Computed values

Task: estimate the DFT-PBE result for TaVO₄ (P2/m) (remark: not the ground state).
Answer: volume 11 Å³/atom

Q: What does DFT-PBE give for Ta₃Ni₂₀B₆ (Fm3̄m)?
A: The volume is 10 Å³/atom.

Q: What does PW91 give for GaAlP2 (R3m) (+1.5% biaxial strain in the (0001) plane)?
A: The volume is 22 Å³/atom.

Q: What does PET-OMAD-S (machine-learned potential) give for Hf₃SnO₈ (Amm2)?
A: The volume is 11 Å³/atom.

Task: estimate the DFT-PBEsol result for InGaPSb (R3m) (+2.25% uniaxial strain along [0001]).
Answer: volume 27 Å³/atom

Q: What does PBE+U give for MnGaBO₄ (Ccc2)?
A: The volume is 13 Å³/atom.

Task: estimate the PET-OMat-S (machine-learned potential) result for FeCo₂NiB₂ (Cm).
Answer: volume 9 Å³/atom

Task: estimate the DFT-PBE result for ordered Ge₀.₅Si₀.₅O₂ (P2/c) (biaxially strained by +1% in the (001) plane).
Answer: volume 9 Å³/atom

Task: estimate the PET-OMat-S (machine-learned potential) result for Sr2CoWS6 (Fm-3m) (at 8 GPa).
Answer: volume 19 Å³/atom

Q: What does SevenNet-l3i5 (machine-learned potential) give for NaYPb₂O₆ (P4/mmm)?
A: The volume is 15 Å³/atom.

Q: What does DFT-PBEsol give for InGaAl₂P₄ (P3m1) (biaxially strained by +3% in the (0001) plane)?
A: The volume is 23 Å³/atom.

Task: estimate the DFT-PBE result for TiPtZn₂ (Fm3̄m).
Answer: volume 15 Å³/atom

Task: estimate the SevenNet-0 (machine-learned potential) result for HfZr2SiO8 (Amm2).
Answer: volume 11 Å³/atom

Task: estimate the DFT-PBE result for HfTiO4 (Pmmm) (+1.5% uniaxial strain along [010]).
Answer: volume 12 Å³/atom

Q: What does DFT-PBE give for Si2CN4 (Aea2) (+1.2% biaxial strain in the (001) plane)?
A: The volume is 14 Å³/atom.

Q: What does GFN1-xTB (tight binding) give for ordered BiTe₀.₅Se₀.₅ (P3m1) (uniaxially strained by +0.5% along [112̄0])?
A: The volume is 29 Å³/atom.

Task: estimate the MACE-MPA-0 (machine-learned potential) result for Pt₇NiGe₃Si₅ (Pm).
Answer: volume 15 Å³/atom

Q: What does GFN1-xTB (tight binding) give for ordered W₀.₇₅Mo₀.₂₅S₂ (Pmm2) (biaxially strained by -1.2% in the (010) plane)?
A: The volume is 17 Å³/atom.

Task: estimate the DFT-r2SCAN result for Sr2HfSnO6 (I4/m) (at 6 GPa).
Answer: volume 13 Å³/atom

Q: What does MACE-MPA-0 (machine-learned potential) give for Sr₃HfTi₂O₉ (P4/mmm)?
A: The volume is 13 Å³/atom.

In experiments on PbS (Fm-3m), the volume is 26.06 Å³/atom (250 K, diffraction).
Task: estimate the DFT-PBE result for PbS (P6₃/mmc).
Answer: volume 34 Å³/atom

Task: estimate the SevenNet-l3i5 (machine-learned potential) result for HfZrCN (P2/m) (ordering with P2/m symmetry, 25% of pairs unlike).
Answer: volume 12 Å³/atom

Q: What does DFT-r2SCAN give for IrWO5 (Amm2) (-2% uniaxial strain along [010])?
A: The volume is 13 Å³/atom.

Q: What does PBE+D4 give for AsBNP (P3m1)?
A: The volume is 14 Å³/atom.